Computed values

Within DFT-PBE, TiTa6W (R3m, #160) is found to have a magnetic moment per atom of 0.00 μB/atom.
MgRh2Ge (Fm-3m, #225) was studied in DFT-r2SCAN, where its magnetic moment per atom equals 0.00 μB/atom.
Within DFT-r2SCAN, CaTa2O6 (P-31m, #162) (gap: HSE06, wavelength: 589, thickness: 500) is found to have a computed E_P at the smallest direct gap of 0.23 eV.
Within DFT-r2SCAN, NaTlRe2O8 (P-3m1) is found to have a high-frequency dielectric constant of 2.71.
MgTiO(PO4)F (P212121, #19) was studied in DFT-PBEsol (remark: without LO-TO splitting), where its maximum zone-center phonon frequency (no LO-TO splitting) equals 1074 1/cm.
Ge2SiH (R-3m, #166) was studied in r²SCAN+rVV10, where its theoretical density equals 3.89 g/cm^3, its energy relative to competing phases equals 36 meV per atom and its crystal binding energy relative to isolated atoms equals 3.78 eV per atom.
permingeatite (Cu3SbSe4) was studied in r²SCAN+rVV10, where its formation enthalpy equals -0.22 eV per atom. When Cu3SbSe4 (I-42m) is measured, the formation enthalpy is -178.6 kJ/mol (powder, 298 K, EMF).
Within r²SCAN+rVV10, Cd(NO3)Br (Pc, #7) is found to have a formation enthalpy of -0.70 eV per atom.
Tm2NiPd3In2 (Pn-3m, #224) was studied in DFT-r2SCAN, where its atomic volume equals 18.1 Å3/atom.
Zr3In (Pm-3m) was studied in r²SCAN, for the best-conducting or the mean polarisation, where its lowest plasmon resonance energy (max-conductivity or avg. polarization) equals 15.82 eV.
Within DFT-r2SCAN, PdPtAl2 (Fm-3m, #225) is found to have a flat-surface solar absorptance of 26 %, a plasmonic FOM (−Re ε/Im ε) at 800 nm of 7.80, a power reflection coefficient at 800 nm of 95 %, a T_vis (daylight, 10 nm thick film) of 68 %, a polarization contrast in reflectance at 800 nm of 0 points and a second-highest principal plasma energy divided by the highest of 1.
Nb2CS2 (R-3m, #166) was studied in r²SCAN+rVV10, where its highest ⁹³Nb NQR transition frequency ν_NQR equals 3.81 MHz.
ilmenite-type NaNbO3 (R-3, #148) was studied in DFT-r2SCAN (remark: without LO-TO splitting), where its maximum zone-center phonon frequency (no LO-TO splitting) equals 795 1/cm.
Within DFT-HSE06, CsCrH3 (I4/mcm, #140) is found to have a computed E_g^dir of 3.32 eV.
Within DFT-HSE06, LuAlF6 (R-3, #148) is found to have a computed energy band gap of 10.00 eV.
Within DFT (LDA), In3Pb4 (R-3m) is found to have a magnetic moment per atom of 0.00 μB/atom.